DFT results

Sn<sub>3</sub>Sr<sub>2</sub>O<sub>8</sub> (110) surface (C2/m), thickness t = 5.6 Å
functional: HSE06 hybrid DFT
⟨d<sub>NN</sub>⟩: 2.068 Å
film thickness (nucleus to nucleus): 4.063 Å
minimum nearest-neighbour distance: 1.912 Å

SrAuP (P213), (110) surface, 9.3 Å film
functional: HSE06 hybrid DFT
⟨d<sub>NN</sub>⟩: 2.596 Å
film thickness (nucleus to nucleus): 8.001 Å
minimum nearest-neighbour distance: 2.328 Å

ZnNi<sub>4</sub> (I4/m)
functional: GGA-PBEsol
lattice parameter along the a axis: 5.538 Å
cell parameter along the c axis: 3.510 Å
volumetric mass density: 9.261 g cm⁻³
⟨d<sub>NN</sub>⟩: 2.449 Å
minimum nearest-neighbour distance: 2.443 Å

GaS (I4/mcm)
functional: MACE-MPA-0 (machine-learned potential)
average volume per atom: 21.6 Å^3/atom
measured: GaS (P63/mmc): volume 21.57 Å³/atom (diffraction)

InNa<sub>5</sub>O<sub>4</sub> (010) surface (Pmmn), thickness t = 7.6 Å
functional: DFT-LDA
ionization potential: 3.91 eV

Sn<sub>2</sub>BaTe<sub>3</sub> (C2/c)
functional: HSE06 hybrid DFT
computed E<sub>g</sub> (direct): 1.364 eV

MgHg3Se2Te2 (Cmm2), S substituting for Se, 1 in 8
functional: evGW0@r2SCAN
computed widest band gap in the vicinity of the Fermi level: 0.473 eV
computed electronic gap between occupied and empty levels: 0.473 eV

NiAu5 (C2/m)
functional: GGA-PBEsol
E<sub>f</sub>: 0.05 eV per atom

Co3Zn (P-6m2), neutral Co vacancy (next to 9 Co and 3 Zn), 36-atom cell, Zn-rich
functional: r2SCAN+rVV10
E<sub>f</sub>: 1.75 eV

Pd<sub>4</sub>Pt<sub>6</sub>Si<sub>5</sub> (C2), Ir<sub>Pt</sub> (site 5 of 6), 1 in every 12 substituted
functional: r2SCAN meta-GGA
lattice parameter along the a axis: 5.701 Å
length of lattice vector b: 28.22 Å
cell parameter along the c axis: 4.031 Å
mean dopant–neighbour distance over the 4 closest atoms: 2.407 Å
relative change in volume per atom: -0.540 %

Cu<sub>8</sub>VNb<sub>3</sub> (C2/m)
functional: GGA-PBEsol
remark: doubtful: it relaxed to a cell whose proportions differ from the given one's by over 8%
average volume per atom: 13.1 Å^3/atom

MoTi<sub>4</sub>HfN<sub>6</sub> (100) surface (C2/m), thickness t = 9.1 Å
functional: SOGGA
remark: doubtful: it includes the strain energy of another functional's geometry
surface energy σ: 2.73 J/m2

PbF<sub>3</sub>, slab cut parallel to the (001) plane, approximately 9 Å thick, with Cl on the outermost F sites
functional: HISS
conduction band minimum below the vacuum level: 5.09 eV

low-pressure Mg<sub>3</sub>BN<sub>3</sub>, Sr<sub>Mg</sub> (3-fold site), 1 in every 24 substituted
functional: GGA-PBEsol
remark: doubtful
computed widest band gap in the vicinity of the Fermi level: 0.340 eV

AmRbCO<sub>5</sub> (P6<sub>3</sub>/mmc), Hf<sub>Am</sub>, 1 in every 6 substituted
functional: HSE06 hybrid DFT
remark: doubtful: the cell isn't fully relaxed
mean density of states in a window of roughly ±0.4 eV centred on E<sub>F</sub>: 0.016 states/eV per atom
total spin moment m<sub>s</sub> of the cell: 19 Bohr magnetons
highest spin magnetic moment among all atomic sites: 3.354 Bohr magnetons

Ta5Mn4Fe (P4/mmm), (110) surface, 8.6 Å film
functional: r2SCAN meta-GGA
magnetization M: 0.52 μ_B/atom

Pb<sub>2</sub>SrI<sub>2</sub>Br<sub>4</sub> (Pm)
functional: r2SCAN+rVV10
E<sub>f</sub>: -1.57 eV per atom

Y3PdZn2 (P4/mmm), (110) surface, 7.5 Å film
functional: optB88-vdW
remark: doubtful: it includes the strain energy of another functional's geometry
surface energy σ: 1.24 J/m2

HgMgO<sub>2</sub> (001) surface (C2/c), thickness t = 5.3 Å
functional: r2SCAN meta-GGA
surface energy σ: 0.41 J/m2

Y2IrNi3Ga4 (C222), Pt substituting for Ni (4-fold site), 1 in 9
functional: MACE-MPA-0 (machine-learned potential)
substitution energy E<sub>sub</sub>: -1.00 eV

Na2NiVF7 (Imma), neutral V vacancy, 44-atom cell
functional: HISS
remark: not the ground state
computed widest band gap in the vicinity of the Fermi level: 3.270 eV
computed electronic gap between occupied and empty levels: 3.270 eV
total spin moment m<sub>s</sub> of the cell: 11 Bohr magnetons
highest spin magnetic moment among all atomic sites: 1.786 Bohr magnetons

La2NiRuO6 (P21/c), (010) surface, 11.3 Å film
functional: r2SCAN meta-GGA
ionization potential: 4.50 eV

Sn<sub>2</sub>Pb<sub>2</sub>S<sub>3</sub>Te (100) surface (P-1), thickness t = 13.8 Å
functional: r2SCAN meta-GGA
remark: doubtful: the cells may differ in a second way, such as a distortion that only some of them made, so their differences needn't come from the stated change
ionization potential: 5.12 eV

211 MAX phase AlNb<sub>2</sub>C, Lu<sub>Nb</sub>, 1 in every 16 substituted
functional: r2SCAN meta-GGA
mean density of states in a window of roughly ±0.4 eV centred on E<sub>F</sub>: 0.339 states/eV per atom